First-principles data

At the r2SCAN+rVV10 level, RbBr₂ in I4/mmm, No. 139 shows a lowest optical vibration at Γ of 23 cm⁻¹ and a highest vibration at Γ, with the longitudinal shift of 223 cm⁻¹.
Measurements on AlN (P63mc) find a volume of 10.43 Å³/atom (diffraction). At the HSE06 level, AlN in P6₃/mmc, No. 194 shows a volume of 8.3 Å³ per atom.